Computed values

Within vdW-DF-cx, TaP (tantalum phosphide) [I41md] is found to have a calculated bandgap of 0.00 eV. In the lab, it shows a band gap of 0 eV (metallic, no gap). Within HSE06, CoMoSe4 [P2/c] is found to have a calculated bandgap of 0.00 eV. PdCu3Au3In5 [P3m1] was studied in r2SCAN, where its calculated bandgap equals 0.00 eV. Within HSE12, GaSCl [Amm2] ((001) in-plane biaxial strain of -0.75%) is found to have a calculated bandgap of 4.31 eV.